Computed values

We ran r²SCAN+D3(BJ) on 3R-MoSSe (4 GPa) and found that its volume is 17.9 Å³ per atom.
We ran PBEsol on Rh2CuGa (Fm-3m, no. 225) and found that its volume is 12.9 Å³ per atom.
We ran r2SCAN on BaTl2Te4 (Cccm, no. 66) and found that its volume is 39.7 Å³ per atom.
When HfSnO4 (I41/amd) is calculated with r2SCAN, the volume is 13.0 Å³ per atom.
When Ti6PdIn (Pm-3, no. 200) is calculated with HSE06, the volume is 16.8 Å³ per atom.
When ZnAl2O4 spinel is calculated with optB88-vdW, the volume is 9.8 Å³ per atom. Experimentally, it has a volume of 9.44 Å³/atom (diffraction).
We ran r2SCAN on Ba2AgCu (R3m, no. 160) (-2% (11-20) biaxial strain) and found that its volume is 38.0 Å³ per atom.
When ordered Hf1.5Ti0.5Rh (P4mm, no. 99) (-0.75% (001) biaxial strain) is calculated with HSE06, the volume is 17.7 Å³ per atom.